[PBEsol] monoclinic ordered Pd3PtGe0.5Si3.5 in Pm: E_f = -0.64 eV per atom
[PET-OMat-S+D3(BJ) (machine-learned potential)] rhombohedral Be3S2Te2Zn in R3m: E_f = -0.60 eV per atom
[PET-MAD-S 1.6 (machine-learned potential)] rhombohedral N4PbSi2 in R3m: E_f = -0.18 eV per atom
[MACE-MPA-0+D3(BJ) (machine-learned potential)] monoclinic GeN4Si2 in P21/m: E_f = -0.92 eV per atom
[MACE-MPA-0+D3(BJ) (machine-learned potential)] HfZrBr8 in P2: E_f = -1.72 eV per atom
[PBEsol+D3] corundum-type Ga2O3 (remark: doubtful: it includes the strain energy of another functional's geometry): E_f = -1.99 eV per atom; vs experimental value: Ga2O3 (β, monoclinic, C2/m): formation enthalpy = -2.2576 eV/atom
[PBEsol] tetragonal Al2NiRu in P4/mmm: E_f = -0.68 eV per atom
[PBEsol] orthorhombic Cs2Te in Pnma: E_f = -1.03 eV per atom; vs experimental value: formation enthalpy = -363 kJ/mol (at 298.15 K, by solution calorimetry)